According to DFT-HSE06, Cd₆Te₅Se (space group Cm, #8) has an a of 22.68 angstrom, a b of 4.592 angstrom, a unit cell dimension c of 7.945 angstrom, a mass per unit volume of 5.624 g/cm^3, a mean nearest-neighbour (NN) spacing of 2.781 angstrom and a cell angle beta (conventional cell) of 96.66 degrees. According to rVV10, ReW₂S₅Te (space group Cm, #8) has a density of states within about 0.4 eV of the Fermi energy of 0.350 states/eV per atom, a G_H of 26.33 GPa, a Young's modulus E in the Hill approximation of 66.64 GPa, a frequency of the highest optical mode at Γ in the computed cell of 384.8 cm^-1 and a ν_VRH of 0.266. At the PET-OMAD-S (machine-learned potential) level, InB₃Sb₂As₂ (space group R3m, #160) shows an elastic constant C44 of 43.13 GPa, a ν_VRH of 0.273, an empirical Vickers hardness estimate of 7.043 GPa, a polycrystalline longitudinal sound velocity of 5.020 km/s, a transverse wave speed c_T in a polycrystalline solid of 2.804 km/s and a Debye temperature from elastic wave velocities of 348.8 K. At the DFT-PBEsol level, SnMn₄Mg (space group F4̄3m, #216) shows a ν_VRH of 0.331, a polycrystalline longitudinal sound velocity of 6.077 km/s, a transverse wave speed c_T in a polycrystalline solid of 3.054 km/s and a Debye temperature from elastic wave velocities of 434.1 K. At the PBEsol+SOC level, PdTi (space group P4/nmm, #129) shows a heat of formation of -0.53 eV atom⁻¹. According to r2SCAN+SOC, NbW (space group Cmm2) has a computed E_gap of 0.00 eV. According to DFT-r2SCAN, stannite HgCu₂GeS₄ (uniaxial [110] strain of -0.75%) has a strain-induced change in total energy of 0.305 meV atom⁻¹ and a uniaxial tensile stress (negative in compression) of -0.659 GPa. At the PET-OMAD-S (machine-learned potential) level, V₂Cu₂MgBaO₈ (space group P3̄, #147) shows a lowest zone-centre optic mode frequency (negative when imaginary) of 78.58 cm^-1. According to DFT-r2SCAN, Li4SrAs2 (space group R-3m) has an average volume per atom of 19.1 Å3/atom. According to DFT-r2SCAN, Si3Ge2Sn (space group P3m1) (-0.8% uniaxial strain along [0001]) has a strain-induced change in total energy of 0.754 meV atom⁻¹ and a uniaxial tensile stress (negative in compression) of -1.264 GPa. At the DFT-HSE06 level, KO4Cl (space group I-42m) shows a computed E_gap of 7.74 eV. Measurements on KO4Cl (Pnma) find a band gap of 6.0 eV (approximate value). At the PET-OMat-S (machine-learned potential) level, ErMg₂ (space group I4₁/amd, #141) shows an average volume per atom of 25.3 Å3/atom. Measurements on ErMg2 (P63/mmc) find a volume of 25.20 Å³/atom (diffraction). At the sX-LDA level, SiP (space group R3̄m, #166) (-1% (0001) biaxial strain) shows a computed E_gap of 0.70 eV. Experimentally, unstrained SiP (Cmc21) has a band gap of 1.71 eV. At the DD-PBE0 level, W3S5Te (space group Cm) shows a computed E_gap of 1.25 eV. At the PBEsol+D3(BJ) level, LiCsS (space group P6̄m2, #187) shows an average volume per atom of 25.2 Å3/atom. At the PET-OMat-S (machine-learned potential) level, Bi₂LiLa (space group P4/nmm, #129) (lattice fixed to that of LaPdBi₂) shows a lowest zone-centre optic mode frequency (negative when imaginary) of 46.16 cm^-1.